Simulation summary

MACE-MPA-0 (machine-learned potential) gives diamond-cubic Ge (Fd-3m) (+0.75% biaxial strain in the (001) plane) an average volume per atom of 23.6 Å³/atom. Experiment gives unstrained Ge (Fd-3m) a volume of 22.63 Å³/atom (diffraction).